First-principles data

Calculations on monoclinic Ga$_4$AlBP$_4$Sb$_2$ [Cm] (constrained to the Ga$_4$AlBAs$_4$Sb$_2$ lattice) with r2SCAN+SOC yield a calculated bandgap energy of 0.75 eV.

With GFN1-xTB (tight binding), we obtain for monoclinic CaPb$_4$Te$_2$Se$_3$ [Cm] a mean atomic volume of 26.7 Å3/atom.

With hybrid DFT (HSE06), we obtain for 1T-PdSe2 [P-3m1] a mean atomic volume of 20.3 Å3/atom. Measurements on PdSe2 (Pbca) find a volume of 21.20 Å³/atom (diffraction).

With DFT-PBEsol, we obtain for tetragonal Ru$_2$PO$_5$ [I4$_1$/amd] (constrained to the Fe$_2$PO$_5$ lattice) (remark: doubtful) a spectral reflectance at 589 nm of 35.87 % and a 589 nm refractive index of 2.790.

With PET-OMat-S+D3(BJ) (machine-learned potential), we obtain for palmierite-type Ba$_3$Nb$_2$O$_8$ ((0001) in-plane biaxial strain of -0.5%) a mean atomic volume of 17.7 Å3/atom. Experimentally, unstrained Ba3Nb2O8 (R-3m) has a volume of 17.29 Å³/atom (diffraction).

Calculations on tetragonal Sm$_2$CrMoO$_8$ [I$\bar{4}$m2] (+1.5% strain applied along the [001] axis) with DFT-PBEsol yield a lattice constant a of 7.341 Å, a c-axis lattice parameter of 6.569 Å, a mass density of 5.409 g/cm3, a ⟨d$_{NN}$⟩ of 1.844 Å, a distance from chromium to the closest atom in its first coordination shell of 1.698 Å and a maximum distance from Cr to its first-shell neighbors of 1.698 Å.

With DFT (r2SCAN), we obtain for orthorhombic CaLaGeSn [Amm2] a density of states within about 0.2 eV of the Fermi energy of 0.626 states/eV per atom, a Fermi velocity averaged over the Fermi surface of 3.204 10⁵ m/s, a Hill shear modulus of 34.00 GPa, a polycrystalline Young's modulus (Hill) of 84.62 GPa, a VRH Poisson's ratio of 0.244 and a longitudinal sound speed in the polycrystalline material of 4.327 km/s.

Calculations on Ba4ZrTaRu2O12 [R-3m] with r2SCAN+D3(BJ) yield a magnetic moment of 0.15 μB/atom.

Calculations on monoclinic C$_3$H$_3$IN$_2$O$_3$ [P2$_1$/m] (at a pressure of 4.5 GPa) with HSE06+D3(BJ) yield a calculated smallest direct gap of 3.315 eV.

Calculations on orthorhombic V$_5$Co [Cmmm] ((001) in-plane biaxial strain of -0.75%) with DFT (r2SCAN) yield a lattice constant a of 2.926 Å, a cell length b of 12.25 Å, a c-axis lattice parameter of 4.199 Å, a mass density of 6.921 g/cm3, a ⟨d$_{NN}$⟩ of 2.491 Å and a distance from cobalt to the closest atom in its first coordination shell of 2.479 Å.

With HISS, we obtain for CaCu2O3 [Cmmm] a density of states within about 0.2 eV of the Fermi energy of 0.227 states/eV per atom.

Calculations on monoclinic CrSO$_4$ [C2/c] with hybrid DFT (HSE06) yield a calculated bandgap energy of 4.91 eV.

Calculations on tetragonal TaPd$_8$ [I4/mmm] with hybrid DFT (HSE06) yield a density of states within about 0.2 eV of the Fermi energy of 0.380 states/eV per atom.

With PBE0, we obtain for triclinic BaSi$_7$P$_{10}$ [P1] a calculated bandgap energy of 2.02 eV.

With PET-OMAD-S (machine-learned potential), we obtain for tetragonal AgCuHgGeTe$_4$ [I$\bar{4}$] a K$_0$ of 48 GPa.

Calculations on monoclinic Pt$_3$CoCu$_6$Al$_2$ [Cm] with optPBE-vdW (remark: doubtful: it includes the strain energy of another functional's geometry) yield a formation energy per atom of -0.29 eV/atom.

With DFT (r2SCAN), we obtain for AlSeCl [Pmmn] (remark: doubtful: it includes the strain energy of another functional's geometry) a formation energy per atom of -1.27 eV/atom.

Calculations on beta-BeO ((100) in-plane biaxial strain of +2%) with Tersoff (force field) yield a strain energy E$_s$ of 9.162 meV per atom and an average in-plane stress (σ$_{xx}$ + σ$_{yy}$)/2 (tensile > 0) of 8.919 GPa.

With HSE06+D3(BJ), we obtain for orthorhombic Mo$_2$NbSnS$_8$ [Amm2] (-0.8% strain applied along the [001] axis) a mean atomic volume of 18.3 Å3/atom.

With DFT (r2SCAN), we obtain for tetragonal Ti$_8$Pt [I4/mmm] (constrained to the Hf$_8$Pt lattice) a density of states within about 0.2 eV of the Fermi energy of 2.142 states/eV per atom.

Calculations on rhombohedral ordered ZnSn$_{0.5}$Ge$_{0.5}$O$_3$ [R3] with DFT-PBEsol yield a mean atomic volume of 10.4 Å3/atom.

With SevenNet-l3i5 (machine-learned potential), we obtain for cubic ScAgIn$_2$ [Fm$\bar{3}$m] an elastic stiffness constant C$_{11}$ of 68.12 GPa, an elastic stiffness constant C$_{12}$ of 74.49 GPa and an elastic stiffness constant C$_{44}$ of 1.11 GPa.

With hybrid DFT (HSE06), we obtain for tetragonal TiWN [P4/nmm] an elastic stiffness constant C$_{33}$ of 561.2 GPa, an elastic stiffness constant C$_{44}$ of 134.4 GPa, a VRH Poisson's ratio of 0.285, a longitudinal sound speed in the polycrystalline material of 6.453 km/s, an aggregate shear-wave velocity V$_S$ of 3.539 km/s and a θ$_D$^el of 516.2 K.

Calculations on tetragonal HfW$_3$N$_2$ [P4mm] with PET-OMat-S (machine-learned potential) yield a mean atomic volume of 12.8 Å3/atom.